First-principles data

Crystal & Space group & Method & Remark & Result & expt. \\
\hline
CoHPO$_{3}$·H$_{2}$O & Pca2$_{1}$ & r²SCAN+U+rVV10 & - & maximum on-site magnetic moment 2.63 μB; net magnetization 0.00 T; energetic preference for ferromagnetism over the lowest-lying alternative ordering -1 meV per magnetic atom & - \\
CsNi12CuZn9As2 & P4/mmm & r²SCAN & the magnetic order is undecided & maximum on-site magnetic moment 0.14 μB; net magnetization 0.02 T; unsigned degree of spin polarisation at E$_{F}$ 9 %; energetic preference for ferromagnetism over the lowest-lying alternative ordering -0.2 meV per magnetic atom & - \\
MgTiS$_{2}$ & P6$_{3}$/mmc & r²SCAN & - & maximum on-site magnetic moment 0.48 μB; net magnetization 0.00 T; energetic preference for ferromagnetism over the lowest-lying alternative ordering -3 meV per magnetic atom & - \\
Na2MnTeO6 & P-31c & r²SCAN+rVV10 & - & maximum on-site magnetic moment 2.48 μB; net magnetization 0.00 T; energetic preference for ferromagnetism over the lowest-lying alternative ordering -3 meV per magnetic atom & - \\
SrCaCeIrO6 & P21 & r²SCAN+U & - & maximum on-site magnetic moment 0.48 μB; net magnetization 0.09 T; energetic preference for ferromagnetism over the lowest-lying alternative ordering 5 meV per magnetic atom & - \\
Ca$_{4}$YSb$_{3}$ & P$\bar{3}$1m & r²SCAN & - & maximum on-site magnetic moment 0.10 μB; net magnetization 0.00 T; unsigned degree of spin polarisation at E$_{F}$ 0.00 %; energetic preference for ferromagnetism over the lowest-lying alternative ordering -31 meV per magnetic atom & - \\
MnCo4Ga3 & Pmmm & r²SCAN & - & maximum on-site magnetic moment 3.34 μB; net magnetization 0.63 T; unsigned degree of spin polarisation at E$_{F}$ 46 %; energetic preference for ferromagnetism over the lowest-lying alternative ordering 9 meV per magnetic atom & - \\
La$_{7}$Ni$_{8}$InO$_{16}$(O$_{2}$)$_{8}$ & P1 & r²SCAN+U & the magnetic order is undecided & maximum on-site magnetic moment 1.02 μB; net magnetization 0.08 T; energetic preference for ferromagnetism over the lowest-lying alternative ordering -1 meV per magnetic atom & - \\
SrReO$_{4}$ & Ama2 & r²SCAN & the magnetic order is undecided & maximum on-site magnetic moment 0.10 μB; net magnetization 0.04 T; unsigned degree of spin polarisation at E$_{F}$ 71 %; energetic preference for ferromagnetism over the lowest-lying alternative ordering 2 meV per magnetic atom & - \\
SrW$_{2}$O$_{6}$ & C2/m & r²SCAN+U & the magnetic order is undecided & maximum on-site magnetic moment 0.45 μB; net magnetization 0.18 T; energetic preference for ferromagnetism over the lowest-lying alternative ordering 0.0 meV per magnetic atom & - \\
MnFeGe & P$\bar{3}$m1 & r²SCAN & - & maximum on-site magnetic moment 3.74 μB; net magnetization 0.50 T; unsigned degree of spin polarisation at E$_{F}$ 23 %; energetic preference for ferromagnetism over the lowest-lying alternative ordering -26 meV per magnetic atom & - \\
CrZr$_{2}$VN$_{4}$ & Cm & r²SCAN & - & maximum on-site magnetic moment 2.29 μB; net magnetization 0.31 T; unsigned degree of spin polarisation at E$_{F}$ 75 % & - \\
Bi12MnGa11O48 & Cmmm & HSE & the magnetic order is undecided & maximum on-site magnetic moment 2.74 μB; net magnetization 0.04 T & - \\
1T-VS$_{2}$ & P$\bar{3}$m1 & r²SCAN+rVV10 & the magnetic order is undecided & maximum on-site magnetic moment 1.04 μB; net magnetization 0.22 T; unsigned degree of spin polarisation at E$_{F}$ 63 %; energetic preference for ferromagnetism over the lowest-lying alternative ordering 3 meV per magnetic atom & - \\
Ni5Cr2O8 & Immm & r²SCAN+U & - & maximum on-site magnetic moment 2.53 μB; net magnetization 0.16 T; energetic preference for ferromagnetism over the lowest-lying alternative ordering -70.5 meV per magnetic atom & - \\
Cs5Ca2As2 & I4/mmm & r²SCAN+rVV10 & the magnetic order is undecided & maximum on-site magnetic moment 0.05 μB; net magnetization 0.02 T; unsigned degree of spin polarisation at E$_{F}$ 15 % & - \\
Fe$_{5}$Ga$_{2}$Si & I4/mmm & r²SCAN & - & maximum on-site magnetic moment 2.62 μB; net magnetization 0.00 T; unsigned degree of spin polarisation at E$_{F}$ 0.00 %; energetic preference for ferromagnetism over the lowest-lying alternative ordering -37 meV per magnetic atom & - \\
Mg$_{2}$Fe$_{3}$Ni$_{9}$P$_{7}$ & P$\bar{6}$ & r²SCAN & - & maximum on-site magnetic moment 1.52 μB; net magnetization 0.00 T; unsigned degree of spin polarisation at E$_{F}$ 0.00 %; energetic preference for ferromagnetism over the lowest-lying alternative ordering -36 meV per magnetic atom & - \\
Ti$_{2}$Mn$_{2}$GeAs & Pmc2$_{1}$ & r²SCAN & - & maximum on-site magnetic moment 3.13 μB; net magnetization 0.63 T; unsigned degree of spin polarisation at E$_{F}$ 49 %; energetic preference for ferromagnetism over the lowest-lying alternative ordering 45 meV per magnetic atom & - \\
Y$_{6}$CoV$_{5}$O$_{24}$ & F222 & r²SCAN+U & - & maximum on-site magnetic moment 2.37 μB; net magnetization 0.10 T; energetic preference for ferromagnetism over the lowest-lying alternative ordering 115.9 meV per magnetic atom & - \\
CoCu2In3 & Cmmm & r²SCAN & - & maximum on-site magnetic moment 1.20 μB; net magnetization 0.00 T; unsigned degree of spin polarisation at E$_{F}$ 0.00 %; energetic preference for ferromagnetism over the lowest-lying alternative ordering -42 meV per magnetic atom & - \\
Nb$_{4}$Fe$_{5}$Si$_{3}$ & R$\bar{3}$m & r²SCAN & - & maximum on-site magnetic moment 2.27 μB; net magnetization 0.00 T; unsigned degree of spin polarisation at E$_{F}$ 0.00 %; energetic preference for ferromagnetism over the lowest-lying alternative ordering -43.2 meV per magnetic atom & - \\
Mn$_{2}$Ti$_{7}$N$_{9}$ & Fm$\bar{3}$m & r²SCAN & the magnetic order is undecided & maximum on-site magnetic moment 3.60 μB; net magnetization 0.00 T; unsigned degree of spin polarisation at E$_{F}$ 0.00 %; energetic preference for ferromagnetism over the lowest-lying alternative ordering -19 meV per magnetic atom & - \\
Ti3Ta18Nb3Hg5Cd & Cmm2 & r²SCAN & - & maximum on-site magnetic moment 0.86 μB; net magnetization 0.00 T; unsigned degree of spin polarisation at E$_{F}$ 0.00 %; energetic preference for ferromagnetism over the lowest-lying alternative ordering -7 meV per magnetic atom & - \\
MnN & P63/mmc & r²SCAN & - & maximum on-site magnetic moment 3.20 μB; net magnetization 0.00 T; unsigned degree of spin polarisation at E$_{F}$ 0.00 %; energetic preference for ferromagnetism over the lowest-lying alternative ordering -226 meV per magnetic atom & MnN (theta-MnN, tetragonally distorted NaCl type, I4/mmm): ordered moment 3.3 μB (for Mn, 300 K, neutron powder diffraction) \\
Ca$_{3}$CrN$_{3}$ & Cmcm & r²SCAN & - & maximum on-site magnetic moment 0.71 μB; net magnetization 0.00 T; energetic preference for ferromagnetism over the lowest-lying alternative ordering -23 meV per magnetic atom & - \\
HfNi$_{7}$ & Fm$\bar{3}$m & r²SCAN & - & maximum on-site magnetic moment 1.03 μB; net magnetization 0.40 T; unsigned degree of spin polarisation at E$_{F}$ 78 %; energetic preference for ferromagnetism over the lowest-lying alternative ordering 152 meV per magnetic atom & - \\
LiFeVO$_{4}$ & Imma & r²SCAN+U & - & maximum on-site magnetic moment 3.97 μB; net magnetization 0.00 T; energetic preference for ferromagnetism over the lowest-lying alternative ordering -16 meV per magnetic atom & - \\
LiLa$_{2}$CoO$_{6}$ & I4/m & r²SCAN & the magnetic order is undecided & maximum on-site magnetic moment 1.40 μB; net magnetization 0.21 T; energetic preference for ferromagnetism over the lowest-lying alternative ordering 1 meV per magnetic atom & - \\
Cu$_{2}$Co$_{2}$Te$_{5}$Se & Pmmn & r²SCAN & the magnetic order is undecided & maximum on-site magnetic moment 0.59 μB; net magnetization 0.03 T; unsigned degree of spin polarisation at E$_{F}$ 35 %; energetic preference for ferromagnetism over the lowest-lying alternative ordering 2 meV per magnetic atom & - \\
DyMn4Al8 & I4/mmm & r²SCAN & 4f moments left out & maximum on-site magnetic moment 2.74 μB; net magnetization 0.00 T; unsigned degree of spin polarisation at E$_{F}$ 0.00 %; energetic preference for ferromagnetism over the lowest-lying alternative ordering -23 meV per magnetic atom & - \\
Mo$_{3}$Fe$_{3}$GeP$_{2}$ & P$\bar{6}$2m & r²SCAN & - & maximum on-site magnetic moment 2.06 μB; net magnetization 0.00 T; unsigned degree of spin polarisation at E$_{F}$ 0.00 %; energetic preference for ferromagnetism over the lowest-lying alternative ordering -57.6 meV per magnetic atom & - \\